Simulation summary

r2SCAN gives La$_2$InO$_2$ (I4/mmm) (remark: without LO-TO splitting) a top optical phonon of 416 cm⁻¹.
r2SCAN predicts that BaB$_2$C$_2$ (I4/mcm) (for T = 300 K) has a lattice thermal conductivity within one 100 nm grain (a) of 28 W/(m K), a lattice thermal conductivity within one 100 nm grain (b) of 28 W/(m K) and a lattice thermal conductivity within one 100 nm grain (c) of 7.4 W/(m K).
r2SCAN + SOC gives electrons in Ba2ZnGe2OS6 (P-421m) a Seebeck coefficient at 900 K (doping 1e+18 per cm³) of -501 μV/K, a Seebeck coefficient at 900 K (doping 1e+19 per cm³) of -307 μV/K and a Seebeck coefficient at 900 K (doping 1e+20 per cm³) of -148 μV/K.
r2SCAN predicts that warwickite MgScO(BO$_3$) (for T = 300 K) has a frequency below which heat is carried (50%) of 92 cm-1 and a frequency below which heat is carried (90%) of 282 cm-1.
r2SCAN + SOC gives conduction electrons in Ga$_8$SbAs$_7$ (F$\bar{4}$3m) (remark: The undoped crystal's own electrons and holes change the coefficient by 10 μV/K or more up to 10¹⁸ per cm³ at 900 K, and the second set's often at heavier doping and lower temperature too. Those values hang on the gap, and on giving electrons and holes the same relaxation time. r2SCAN usually makes a gap too narrow. HSE06 gives these bands a gap of 0.83 eV) a highest power factor over relaxation time (with a coefficient of at least 100 microvolt per K, 300 K) of 0.75 ×10¹⁰ W/(m K² s) and a highest power factor over relaxation time (with a coefficient of at least 100 microvolt per K, 600 K) of 2.2 ×10¹⁰ W/(m K² s).
r2SCAN predicts that MgTiNi$_2$Bi$_2$ (I$\bar{4}$2d) (for T = 300 K) has a frequency below which heat is carried (50%) of 53 cm-1 and a frequency below which heat is carried (90%) of 89 cm-1.
HSE06 gives the Fe 2p3/2 level in FeTi$_4$S$_8$ (C2/m) a binding energy from the Fermi level of 705.14 eV.
r2SCAN + SOC predicts that conduction electrons in Sr$_5$Bi$_3$F (I4/mcm) (remark: The undoped crystal's own electrons and holes change the coefficient by 10 μV/K or more up to 10¹⁸ per cm³ at 300 K, up to 10¹⁹ at 600 K and up to 10²⁰ at 900 K, and the second set's often at heavier doping and lower temperature too. Those values, of which some even have their sign reversed, hang on the gap, and on giving electrons and holes the same relaxation time. r2SCAN usually makes a gap too narrow. HSE06 gives these bands a gap of 0.01 eV) has a highest power factor over relaxation time (with a coefficient of at least 100 microvolt per K, 300 K) of 0.89 ×10¹⁰ W/(m K² s).
r2SCAN+rVV10 predicts that K$_4$La$_3$NpSe$_8$ (R$\bar{3}$m) has a rms displacement along one axis at 0 K (K) of 0.062 Å, a rms displacement along one axis at 0 K (La) of 0.037 Å, a rms displacement along one axis at 0 K (Np) of 0.033 Å and a rms displacement along one axis at 0 K (Se) of 0.045 Å.
Experimentally, PtS2 (P-3m1) has a highest zone-centre phonon of 343 cm⁻¹ (film, Raman). r2SCAN+rVV10 gives platinum disulfide (PtS$_2$) (R$\bar{3}$m) (remark: without LO-TO splitting) a top optical phonon of 346 cm⁻¹.
PBEsol + SOC predicts that Li$_3$Pb (Fm$\bar{3}$m) has a resistivity rise at 300 K of 0.37 % per K, a resistivity at 77 K of 3.6 μΩ cm, a resistivity of 8nm wire along best of three axes at 300 K of 36 μΩ cm, a current weighted mean free path at 300 K of 7.3 nm, a Drude lifetime at 300 K of 9.6 fs and an electronic thermal conductivity by Wiedemann Franz at 300 K of 33 W/(m K).
r2SCAN+rVV10 predicts that BaGa$_2$Te$_4$ (P4/nbm) (for T = 600 K) has a lattice thermal conductivity within one 100 nm grain (a) of 0.60 W/(m K), a lattice thermal conductivity within one 100 nm grain (b) of 0.60 W/(m K) and a lattice thermal conductivity within one 100 nm grain (c) of 1.0 W/(m K).